Calculated properties

Compound; Symmetry; System; Functional; Result; expt.
BiSbV₂O₈; P2; (100) biaxial strain, ε = +1.5%; DFT-HSE06; theoretical minimum direct band gap 3.616 eV; -
ordered Al₁.₅In₀.₅S₃; Cm; -; CAM-B3LYP; theoretical minimum direct band gap 6.212 eV; -
AlGa₃Sb₂As₂; P3m1; at 4 gigapascals; r2SCANh; theoretical minimum direct band gap 0.533 eV; -
potassium bismuth sulfide (KBiS₂); P3̄m1; -; DFT-PBEsol; theoretical minimum direct band gap 1.672 eV; KBiS2 (alloy, Fm-3m): band gap = 1.23 eV (diffuse reflectance)
Cs₃Ag₃As₂; R3̄m; at the lattice parameters of Cs₃Ag₃P₂; DFT-PBEsol; theoretical minimum direct band gap 1.444 eV; -
cubic perovskite CsHgF₃; -; (111) biaxial strain, ε = -2.4%; PBEsol+D3(BJ); theoretical minimum direct band gap 3.124 eV; -
Ca₂SnS₃; P3̄m1; -; B3PW91; theoretical minimum direct band gap 2.781 eV; -
CsMgN₃O₆; R3; -; DFT-HSE06; theoretical minimum direct band gap 4.742 eV; -
Pb₃SnS₂Se₂; Cmmm; -; DFT-HSE06; theoretical minimum direct band gap 0.203 eV; -
K₃Na₆As₂P; Immm; (010) biaxial strain, ε = +1.5%; r2SCAN+D3(BJ)+SOC; theoretical minimum direct band gap 1.127 eV; -
tin(IV) sulfide (SnS₂); Fd3̄m; -; DFT (LDA); theoretical minimum direct band gap 1.078 eV; SnS2 (CdI2 type, P-3m1): smallest direct gap = 2.88 eV (single crystal, forbidden direct transitions, optical absorption)
Pb5SnTe6; C2/m; -; DFT-HSE06; "theoretical minimum direct band gap 0.925 eV; hole conductivity effective mass (directional harmonic mean) 0.121 m_e"; -
Li₂InGaSe₄; I4̄; at 4.5 gigapascals; DFT-HSE06; theoretical minimum direct band gap 3.132 eV; -
Ba2CaZn3O3S3; R3; -; DD-r2SCANH; theoretical minimum direct band gap 4.445 eV; -
WSSe; R3m; at 6 GPa; HSE06+D3(BJ); theoretical minimum direct band gap 2.387 eV; WSSe (alloy, P63/mmc): optical gap = 1.77 eV (1 layer, micro-photoluminescence peak)
GeSi₅C₆; P4̄m2; -; DFT (LDA); theoretical minimum direct band gap 1.328 eV; -
wurtzite AlSb; P63mc; -; PBEsol+D3; theoretical minimum direct band gap 1.019 eV; AlSb (zincblende, F-43m): smallest direct gap = 2.2 eV (300 K)